formula; space group; case; theory; result; lab value
Zn2SeTe; P3m1; -; PBE0; calculated lowest direct band-gap energy E_dir 1.771 eV; ZnSe0.5Te0.5 (alloy, F-43m): band gap = 2.3 eV
indium gallium oxide InGaO3; Cm; uniaxially strained by -1.6% along [001]; r2SCAN; V/N 12 Å^3/atom; unstrained InGaO3 (P63/mmc): volume = 11.42 Å³/atom (diffraction)